First-principles data

We ran r2SCAN+rVV10 on InSbSe3 (Pnma) and found that its compression modulus is 30 GPa. We ran r2SCAN on NaAgAl$_{2}$O$_{4}$ (Pc, no. 7) and found that its atomic volume is 12.5 Å³/atom. When a (001)-oriented surface of ZnPSe$_{2}$S (C2/m, no. 12) is calculated with r2SCAN, the ionization potential (IP) is 5.94 eV. We ran r2SCAN+rVV10 on a (010)-oriented surface of LiMgMnIn$_{14}$As$_{16}$ (Fmm2, no. 42) and found that its surface energy is 0.70 J/m^2. When NaLa6O9 (R-3m) is calculated with r2SCAN, the calculated energy band gap is 0.00 eV. We ran r2SCAN on the (130) surface of Ba3Ca2Ge3 (Cmcm) and found that its E$_{vac}$ − E$_{F}$ is 2.85 eV. When Mo2GeN (P-6m2) is calculated with r2SCAN, the total magnetic moment per atom is 0.00 μB/atom. When NaCoAl4 (Pmma) is calculated with r2SCAN, the atomic volume is 17.0 Å³/atom. When ThNi$_{2}$Si$_{2}$ (I4/mmm, no. 139) is calculated with r2SCAN, the total magnetic moment per atom is 0.00 μB/atom. When Zr12O23 (P1) is calculated with r2SCAN, the ρ is 5.74 g/cm³, the signed distance to the hull of all other phases (positive above) is 30 meV atom⁻¹ and the crystal binding energy relative to isolated atoms is 7.48 eV atom⁻¹. When plumbic oxide (Pbca, no. 61) is calculated with r2SCAN, the surface energy weighted by Wulff facet area fractions is 0.83 J/m^2, the Wulff area fraction of the main facet family is 66 %, the Wulff shape flatness is 1.04, the elongation of the Wulff shape is 1.11 and the formation energy at a particle size of 5 nm is -0.840 eV atom⁻¹. We ran HSE06 on CsGaTiGeO$_{6}$ (C2, no. 5) and found that its calculated minimum direct energy gap is 5.71 eV and its calculated band gap including spin-orbit coupling is 5.69 eV. We ran r2SCAN on Bi$_{12}$ZnO$_{20}$ sillenite (remark: with most of the surface rearranged) and found that its elongation of the Wulff shape is 1, its Wulff shape flatness is 1, its surface energy weighted by Wulff facet area fractions is 0.34 J/m^2, its formation energy at a particle size of 5 nm is -1.178 eV atom⁻¹ and its ECS sphericity is 0.97. When RbBa$_{2}$Sr$_{2}$Ca$_{2}$H$_{5}$S$_{4}$ (I4/mmm, no. 139) is calculated with r2SCAN, the ρ is 3.34 g/cm³ and the crystal binding energy relative to isolated atoms is 3.73 eV atom⁻¹. We ran r2SCAN+rVV10, against HSE06's band edges on H in an interstitial position in NaIrS$_{2}$ (R-3m, no. 166) and found that its donor level below the CBM is 1.31 eV, its acceptor charge transition level referenced to the VBM is 1.04 eV and its deepest defect level measured from the nearest band edge is 1.04 eV. When K$_{4}$Li$_{3}$Tl$_{2}$Ga$_{3}$F$_{18}$ (R-3m, no. 166) is calculated with r2SCAN, the ΔE$_{f}$ is -2.94 eV atom⁻¹. When chalcopyrite magnesium germanium diphosphide is calculated with r2SCAN with spin-orbit coupling, the Rashba contribution to the spin texture at the conduction band edge (r2SCAN) is 0.00 %, the r²SCAN single-axis weight of the spin polarisation at the bottom of the conduction band is 50 %, the overall single-axis fraction of the CBM spin texture (r2SCAN) is 50 % and the r2SCAN VBM valley splitting is 0.000 meV. We ran r2SCAN+U+rVV10 on the (101) surface of Cu5O4Cl (P21/m) and found that its E$_{vac}$ − E$_{F}$ is 6.24 eV. We ran r2SCAN on Zr$_{7}$MoB$_{16}$ (P6/mmm, no. 191) and found that its modulus of rigidity is 224 GPa and its Young's modulus E is 518 GPa. When a (100)-oriented surface of cubic antiperovskite Ni$_{3}$ZnN is calculated with RPBE, the E$_{ads}$(O) from RPBE is 0.41 eV, the DFT-RPBE CO adsorption energy is -1.70 eV and the relative adsorption energy E$_{ad}$(O) − E$_{ad}$(CO) at the RPBE level is 2.10 eV. When Ba$_{12}$Lu$_{22}$AgScO$_{48}$ (P1, no. 1) is calculated with HSE06, the calculated band gap including spin-orbit coupling is 1.71 eV. When Ca$_{2}$MgCo$_{2}$Si$_{2}$ (I4/mmm, no. 139) is calculated with r2SCAN+rVV10, the compression modulus is 64 GPa. When Na2PtAs2 (Cmcm) is calculated with r2SCAN+rVV10, the total magnetic moment per atom is 0.00 μB/atom. When CsHf$_{2}$ZrTiN$_{5}$ (R3m, no. 160) is calculated with r2SCAN+rVV10, the modulus of rigidity is 104 GPa and the Young's modulus E is 261 GPa. We ran r2SCAN+rVV10 on Cu$_{2}$ReCl$_{6}$ (R-3, no. 148) and found that its calculated energy band gap is 0.98 eV. We ran r2SCAN on Ba6La2Al4O15 (Cmc21) and found that its ΔE$_{f}$ is -3.27 eV atom⁻¹. We ran r2SCAN on CoHfN2 (P3m1) and found that its atomic volume is 11.6 Å³/atom. We ran r2SCAN on CaLa$_{2}$O$_{2}$ (I4/mmm, no. 139) and found that its modulus of rigidity is 19 GPa and its Young's modulus E is 46 GPa. When a (102)-oriented surface of chalcopyrite copper aluminium disulphide is calculated with r2SCAN+rVV10, the surface energy is 0.86 J/m^2. When Ba8Sr8Ca7GdMo8O47N (P1) is calculated with r2SCAN (remark: the magnetic order is undecided), the largest atomic magnetic moment is 6.77 μB. When a (10-1)-oriented surface of tantalum triselenide (P2$_{1}$/m, no. 11) is calculated with r2SCAN, the r²SCAN ΔE$_{ads}$(H) is 0.47 eV. We ran HSEsol on NaCl-type strontium monoxide and found that its calculated energy band gap is 4.68 eV. Experimentally, it has a band gap of 5.7 eV.